{"compound": "B3PAsSb", "space_group": "P3m1", "method": "PET-MAD-S 1.6 (machine-learned potential)", "average volume per atom [Å^3/atom]": 14.4}
{"compound": "MoRu3", "space_group": "P63/mmc", "system": "on the lattice of MoCo3", "method": "optB86b-vdW", "density of electronic states g(E) within roughly 0.2 eV on either side of the Fermi level [states/eV per atom]": 0.756}
{"compound": "MgMoIr2", "space_group": "P4/mmm", "method": "DFT-PBEsol", "average volume per atom [Å^3/atom]": 14.8}
{"compound": "Cd₂Hg₂SSe₃", "space_group": "P3m1", "method": "DFT-HSE06", "E_f [eV atom⁻¹]": -0.52}
{"compound": "Ca₂TiO₄", "space_group": "I4/mmm", "method": "MACE-MPA-0 (machine-learned potential)", "average volume per atom [Å^3/atom]": 12.7}
{"compound": "AlS", "space_group": "P63/mmc", "method": "PET-OMat-S+D3(BJ) (machine-learned potential)", "remark": "without LO-TO splitting", "highest-frequency Γ mode without LO–TO splitting [cm^-1]": 498}
{"compound": "YPt2In", "space_group": "Fm-3m", "method": "SCAN", "density of electronic states g(E) within roughly 0.2 eV on either side of the Fermi level [states/eV per atom]": 0.416, "mean Fermi speed [10⁵ m/s]": 9.181}
{"compound": "fcc silver", "method": "EAM (force field)", "average volume per atom [Å^3/atom]": 17.1, "measured": "volume 17.06 Å³/atom (diffraction)"}
{"compound": "AgTlSe₂", "space_group": "R3̄m", "method": "DFT-HSE06", "theoretical bandgap energy [eV]": 0.00, "measured": "AgTlSe2 (phase not stated): band gap 0.72 eV"}
{"compound": "BeHgMg₂Te₄", "space_group": "R3m", "method": "DFT-PBEsol", "remark": "doubtful", "one-third of the trace of the high-frequency dielectric tensor": 7.768, "zero-frequency electronic refractive index (directional average)": 2.787}
{"compound": "YNi₂B₂C (yttrium nickel borocarbide)", "space_group": "I4/mmm", "method": "DFT-r2SCAN", "ρλ along the c-axis [10⁻¹⁶ Ω m²]": 10.71}
{"compound": "Mg₂WPt₃", "space_group": "P4/mmm", "method": "WC", "remark": "doubtful: it includes the strain energy of another functional's geometry", "E_f [eV atom⁻¹]": -0.61}
{"compound": "In₄GaAl₃As₈", "space_group": "I4̄m2", "method": "DFT-r2SCAN", "orientationally averaged effective hole mass (harmonic average) [m₀]": 0.141}
{"compound": "MoSi2-type Ti2Pd", "space_group": "I4/mmm", "method": "DFT-PBEsol", "average volume per atom [Å^3/atom]": 15.5, "measured": "volume 16.00 Å³/atom (diffraction)"}
{"compound": "NbS (niobium monosulfide)", "space_group": "P6̄m2", "system": "-2% isotropic strain within the (101̄0) plane", "method": "DFT-PBEsol", "average volume per atom [Å^3/atom]": 14.8, "measured": "unstrained NbS (P-6m2): volume 15.55 Å³/atom (diffraction)"}
{"compound": "Ti₂S₃Se", "space_group": "P3̄m1", "system": "using the Hf₂S₃Se cell parameters", "method": "vdW-DF3-opt2", "remark": "doubtful: the gap is so narrow that the bands may be crossed or inverted", "theoretical bandgap energy [eV]": 0.10}